Computed values

1. monoclinic SnTe<sub>5</sub> in P2/m, no. 10: HSE06 calculated E<sub>gap</sub> 0.00 eV
2. rhombohedral NiGaSn<sub>2</sub>O<sub>6</sub> in R3, no. 146: HSE06 calculated E<sub>gap</sub> 0.00 eV
3. tetragonal NbPt<sub>2</sub> in I4/mmm, no. 139, (110) slab, 11.9 Å thick: vdW-DF-cx calculated E<sub>gap</sub> 0.00 eV
4. cubic HfIrSn in F-43m, no. 216, (110) slab, 8.9 Å thick: r2SCAN+SOC calculated E<sub>gap</sub> 0.00 eV
5. rhombohedral Nb<sub>3</sub>C<sub>2</sub> in R-3c, no. 167, (0001) slab, 12.5 Å thick: HSE06 calculated E<sub>gap</sub> 0.00 eV
6. trigonal PtCuAl in P-3m1, no. 164, (11-20) slab, 6.4 Å thick: r2SCAN+SOC calculated E<sub>gap</sub> 0.00 eV
7. monoclinic TaNb<sub>11</sub> in P2/m, no. 10: HSEsol calculated E<sub>gap</sub> 0.00 eV
8. FePdSb4 in P21/c: PBEsol+DMFT calculated E<sub>gap</sub> 0.00 eV
9. orthorhombic Mo<sub>2</sub>VSnS<sub>8</sub> in Imm2, no. 44: rVV10 calculated E<sub>gap</sub> 0.00 eV
10. trigonal HfZrSbAs in P-3m1, no. 164, (11-20) slab, 3.9 Å thick: HSE06 calculated E<sub>gap</sub> 0.00 eV
11. Hf<sub>3</sub>RhCu<sub>2</sub>, (110)-oriented film, approx. thickness: 9 Å, orientation: {110} (parent cubic basis), substitution: Au for outermost Cu: HSE03 calculated E<sub>gap</sub> 0.00 eV
12. FePt<sub>8</sub>, (100)-oriented film, approx. thickness: 8 Å, orientation: {110} (parent cubic basis), substitution: Ag for outermost Pt: r²SCAN calculated E<sub>gap</sub> 0.00 eV
13. CeSbTe, (001)-oriented film, approx. thickness 9 Å, Se instead of the outermost Te: WC calculated E<sub>gap</sub> 0.00 eV
14. LaBiO2I2 in P4mm: r2SCAN+rVV10 calculated E<sub>gap</sub> 1.91 eV
15. trigonal KRuTeO<sub>6</sub> in P312, no. 149, (11-20) slab, 7.8 Å thick: HSE06 (remark: not the ground state) calculated E<sub>gap</sub> 1.38 eV
16. Nb<sub>2</sub>Ru, (001)-oriented film, approx. thickness 10 Å, V instead of the outermost Nb: PBEsol calculated E<sub>gap</sub> 0.00 eV
17. Ta2MoFe in Fm-3m: r2SCAN+rVV10 calculated E<sub>gap</sub> 0.00 eV
18. Ba<sub>3</sub>Ca, (110)-oriented film, approx. thickness 14 Å, Eu instead of the outermost Ba: r²SCAN calculated E<sub>gap</sub> 0.00 eV
19. Y3C2 in P-3m1, (11-20) surface, 7.2 Å film: HSE06 calculated E<sub>gap</sub> 0.35 eV
20. orthorhombic Sr<sub>2</sub>NiRu<sub>3</sub>Ge<sub>4</sub> in C222, no. 21: HSEsol calculated E<sub>gap</sub> 0.00 eV
21. monoclinic Ga<sub>2</sub>S<sub>3</sub> in Cc, no. 9: HSE06 calculated E<sub>gap</sub> 3.01 eV; vs experimental value: band gap = 3.05 eV (monoclinic, single crystal, 300 K, thermoreflectance)
22. orthorhombic Ti<sub>3</sub>Pt<sub>2</sub>NiGe<sub>3</sub> in Imm2, no. 44: HSE06 calculated E<sub>gap</sub> 1.09 eV
23. tetragonal Co<sub>2</sub>AgCu in I4/mmm, no. 139, (100) slab, 8.9 Å thick: HSE06 calculated E<sub>gap</sub> 0.00 eV
24. BaPd2Au in R-3m, (10-10) surface, 8.0 Å film: r²SCAN calculated E<sub>gap</sub> 0.00 eV